Calculated properties

Formula & Space group & System & expt. & Theory & Remark & Result \\
\hline
(11-20) rhombohedral AlBSb$_2$ surface & #160 & 6.0 Å film & - & PBEsol & - & density of states within about 0.2 eV of the Fermi level 0.287 states/eV per atom \\
orthorhombic Zn$_2$MgO$_3$ & #36 & neutral oxygen monovacancy (site 3 of 3), 24-atom cell & - & PBE & - & mean outward shift of the defect site's first shell of neighbours -0.104 Å; largest shift of a host atom 0.286 Å \\
monoclinic Rh$_2$Ru$_5$ & #12 & - & - & PBEsol & - & lowest optical phonon at the zone centre (negative if imaginary) 137.9 cm⁻¹ \\
(010) monoclinic TiZrSi$_2$ surface & #11 & 5.6 Å film & - & PBE & - & work function 3.90 eV \\
trigonal Ga$_3$InSe$_4$ & #156 & selenium-site bismuth (site 4 of 4), 1 in 16 & - & SevenNet-l3i5 (machine-learned potential) & doubtful: it includes the strain energy of another functional's geometry & substitution energy 1.74 eV \\
rhombohedral ZnLi$_2$ & #160 & - & - & PBEsol & doubtful: it includes the strain energy of another functional's geometry & formation energy -0.04 eV/atom \\
(11-20) rhombohedral Al$_5$PAs$_3$Sb surface & #160 & 8.1 Å film & - & LDA & - & mean distance to the nearest neighbour 2.420 Å; distance between the film's outermost nuclei 7.312 Å; shortest distance between two atoms 2.313 Å \\
hexagonal MnTe (manganese(II) telluride) & #194 & - & ordered moment 4.62 μB (for Mn, at 2 K, by neutron diffraction, on a single crystal) & LDA & not the ground state & density of states within about 0.4 eV of the Fermi level 0.850 states/eV per atom; spin polarisation near the Fermi level -27.30 %; largest spin moment on one atom 3.989 μB \\
cubic LaMg$_4$Ba & #216 & - & - & PBEsol & - & lattice constant a 8.937 Å \\
(100) epsilon-SnAg$_3$ surface & - & 9.6 Å film & - & PBEsol & - & surface energy 0.74 J/m2 \\
monoclinic GeSi$_3$O$_8$ & #5 & silicon-site boron (site 1 of 2), 1 in 6 & - & PBEsol & - & theoretical widest gap near the Fermi level 4.442 eV; theoretical gap between filled and empty levels 0.149 eV \\
In4GaAlAs6 & P1 & neutral Al-on-In antisite (site 3 of 4), 24-atom cell, from the pure elements & - & PBE+rVV10L & doubtful: it includes the strain energy of another functional's geometry & formation energy -0.69 eV \\
monoclinic Ni$_3$FeB$_4$ & #6 & - & - & PBEsol & - & formation energy -0.36 eV/atom \\
Cs2SnBrCl5 & I4mm & (100) surface, 3.7 Å film & - & r2SCAN & doubtful: it includes the strain energy of another functional's geometry & surface energy 0.13 J/m2 \\
monoclinic Ge$_3$SiO$_8$ & #12 & neutral germanium monovacancy (site 2 of 2), 36-atom cell, from the pure elements & - & SCAN & doubtful: it includes the strain energy of another functional's geometry & formation energy 11.86 eV \\
D023 ZrAl3 & I4/mmm & - & - & BLYP & - & density of states within about 0.2 eV of the Fermi level 0.261 states/eV per atom \\